Q: What does DFT-LDA give for CsNaGe$_2$Br$_6$ [Pm] (remark: doubtful: it includes the strain energy of another functional's geometry)?
A: The heat of formation is -1.2 eV/atom.

Task: estimate the MACE-MPA-0 (machine-learned potential) result for ordered MnS$_{0.8}$Se$_{0.2}$ [R3m].
Answer: isotropic shear modulus μ (Hill approximation) 9.22 GPa, polycrystalline Young's modulus (Hill) 25.16 GPa, elastic stiffness c11 48.87 GPa, elastic stiffness c12 25.80 GPa, elastic stiffness c13 20.66 GPa and elastic stiffness c33 48.33 GPa

Q: What does r2SCAN meta-GGA give for a sheet of ZrSnSe2Te2 (+4.8% uniaxial strain along a shortest lattice vector)?
A: The calculated band-gap energy is 0.0 eV.

Q: What does B3LYP give for ordered In$_{0.5}$Ga$_{1.5}$O$_3$ [Cm] (-3% biaxial strain in the (010) plane)?
A: The calculated band-gap energy is 3.9 eV.
Experiment gives In0.5Ga1.5O3 (alloy) a band gap of 4.55 eV (film).

Q: What does PET-OMat-S (machine-learned potential) give for TiSiO4 [P-6m2] (+1% uniaxial strain along [11-20])?
A: The E(ε) − E(0) is 0.511 meV atom⁻¹ and the applied uniaxial stress (σ > 0 for tension) is 0.782 GPa.

Q: What does r2SCANh give for ScGe$_2$SbTe$_5$ [P3m1] (+3% shear strain between [1-100] and [0001])?
A: The calculated direct gap E$_g$,dir is 0.753 eV.

Q: What does GFN1-xTB (tight binding) give for Si$_3$Ge$_2$Sn [Imm2] (-1.2% biaxial strain in the (001) plane)?
A: The E(ε) − E(0) is 2.278 meV atom⁻¹ and the ⟨σ$_∥$⟩ (tension positive) is -1.263 GPa.

Task: estimate the DFT (PBEsol) result for HfSi$_2$O$_6$ [C222] (-1.6% biaxial strain in the (100) plane).
Answer: electron band mass 0.56 m₀

Q: What does DFT (PBEsol) give for cattierite (cobalt disulfide) (at 1.5 GPa)?
A: The unit cell dimension a is 5.377 Å, the calculated density is 5.257 g/cm3, the nearest-neighbor distance averaged over all atoms is 2.207 Å, the shortest bond length from Co to its first coordination sphere is 2.242 Å, the longest Co–X distance (X = first-shell neighbor) is 2.242 Å and the volume strain ε$_V$ is -1.115 %.
As measured, CoS2 (Pa-3) at ambient pressure has a density of 4.8213 g/cm³ (300 K). As measured, CoS2 (pyrite, Pa-3) at ambient pressure has a = 5.535 Å (powder XRD).

Q: What does r2SCAN meta-GGA give for KTaO3 [Pm-3m] (-3% biaxial strain in the (001) plane)?
A: The lowest Γ-point phonon frequency excluding acoustic modes (imaginary reported as negative) is -182.0 cm^-1.

Task: estimate the PET-OMAD-S (machine-learned potential) result for Al3As2Sb [I-4m2].
Answer: isotropic shear modulus μ (Hill approximation) 32.31 GPa, polycrystalline Young's modulus (Hill) 82.27 GPa, elastic stiffness c11 109.0 GPa, elastic stiffness c12 26.42 GPa, elastic stiffness c13 46.34 GPa and elastic stiffness c33 87.63 GPa

Q: What does MACE-MPA-0 (machine-learned potential) give for TaSi$_2$CGe$_2$ [P3m1] (-3% biaxial strain in the (0001) plane)?
A: The E(ε) − E(0) is 9.556 meV atom⁻¹ and the ⟨σ$_∥$⟩ (tension positive) is -2.785 GPa.